Computed values

compound  symmetry  system  method  theoretical energy gap [eV]  expt.
InB3N4  Imm2  at 3 GPa  r2SCAN  0.00  -
ordered In0.5Ga1.5O3  R3, rhombohedral  -  HSE06@PBE  3.78  In0.5Ga1.5O3 (alloy, monoclinic beta-Ga2O3 type (dominant), C2/m): band gap 4.55 eV (film)